Computed values

With r2SCAN, we obtain for an ultrathin sheet of BiCl4K (on the lattice of AgBiCl4) a calculated band gap of 3.3 eV.

Calculations on baddeleyite-type hafnium oxide (+0.75% biaxial strain in the (001) plane) with PBE yield a volume of 12 Å³/atom. Experimentally, unstrained HfO2 (P21/c) has a volume of 11.53 Å³/atom (diffraction).

With r2SCANh, we obtain for AlBiO6Sc2 in R3, No. 146 (+2.25% shear strain between [11-20] and [0001]) a calculated band gap of 3.6 eV.

With r2SCAN, we obtain for EuHfO6SrZr in F-43m, No. 216 (at 6 GPa) a magnetic moment of 0.7 μB/atom.

With PBE, we obtain for an ultrathin sheet of tantalum disulfide (TaS2) a density of states within about 0.2 eV of the Fermi level of 0.737 states/eV per atom.

Calculations on FeTe2Zr6 in P-62m, No. 189 (-3% uniaxial strain along [1-100]) with PBEsol yield a volume of 20 Å³/atom.

With SevenNet-0 (machine-learned potential), we obtain for PtSe4Sn in P2/m, No. 10 (remark: doubtful: it includes the strain energy of another functional's geometry) a formation energy of -0.3 eV/atom.

With revPBE, we obtain for cubic double perovskite Ba2CaO6Os (+1.5% biaxial strain in the (111) plane) a density of states within about 0.2 eV of the Fermi level of 0.463 states/eV per atom, a spin polarisation near the Fermi level of 89.33 %, a largest spin moment on one atom of 0.841 μB, an energy relative to the unstrained cell of 3.666 meV/atom and a mean in-plane stress, positive in tension of 2.489 GPa.

With PBEsol, we obtain for AsW in I41md, No. 109 a lowest optical phonon at the zone centre (negative if imaginary) of 100.8 cm⁻¹.

With revPBE, we obtain for Hf2Se6Ti in Immm, No. 71 a density of states within about 0.2 eV of the Fermi level of 0.539 states/eV per atom, a spin polarisation near the Fermi level of 64.90 % and a largest spin moment on one atom of 0.526 μB.

Calculations on LuAgZnP2 in P3m1 (+2% uniaxial strain along [0001], other dimensions held) with HSE06@PBE yield a calculated band gap of 1.1 eV.

Calculations on an ultrathin sheet of Nb2SSe3Ta2Te4 with PBEsol yield a calculated band gap of 0.0 eV.

With PBE, we obtain for hafnium titanate (HfTiO4) in R-3m, No. 166 (at 20 GPa) a hole mass (harmonic mean over directions) of 0.636 m_e.

Calculations on Ge3S5Se in P3m1, No. 156 with PET-OMat-S+D3(BJ) (machine-learned potential) yield a volume of 20 Å³/atom.

Calculations on Ge3Si in R3m with PBEsol yield a calculated band gap of 0.3 eV.

With PET-OMat-S (machine-learned potential), we obtain for SSeZn2 in P-4m2, No. 115 a formation energy of -0.8 eV/atom.

Calculations on Li2MgO4Zr in I-4m2, No. 119 (+0.8% uniaxial strain along [001]) with optB86b-vdW yield an energy relative to the unstrained cell of 0.099 meV/atom and a uniaxial stress, positive in tension of 0.793 GPa.

Calculations on C3N3Nb4Zr2 in P3m1, No. 156 (+2.4% biaxial strain in the (10-10) plane, other dimensions held) with PBEsol yield a density of states within about 0.4 eV of the Fermi level of 0.326 states/eV per atom.

With PBE, we obtain for CoFe2Ni in P4/mmm, No. 123 (+1% biaxial strain in the (001) plane, other dimensions held) a magnetic moment of 2.0 μB/atom.

With r2SCAN, we obtain for Fe2Pd in I4/mmm, No. 139 a density of states within about 0.2 eV of the Fermi level of 0.798 states/eV per atom, a mean Fermi velocity of 3.673 10⁵ m/s, a spin polarisation near the Fermi level of -64.66 % and a largest spin moment on one atom of 3.003 μB.

Calculations on MgNaO4V in Cmcm, No. 63 (+1% uniaxial strain along [001]) with PBEsol yield a volume of 12 Å³/atom.

With r2SCAN, we obtain for α-O8P2Sr3 in R-3m, No. 166 (remark: doubtful: it includes the strain energy of another functional's geometry) a formation energy of -3.2 eV/atom. Experiment gives it a formation enthalpy of -985.4 kcal/mol, or -3.287 eV/atom (298 K).

Calculations on Al2As3Ga2Sb in Fmm2, No. 42 with PBEsol yield a longest distance from Al to its first shell of neighbours of 2.624 Å.

Calculations on AlC3Ti2W2 in P3m1, No. 156 (-1% uniaxial strain along [0001]) with PBE yield a volume of 12 Å³/atom.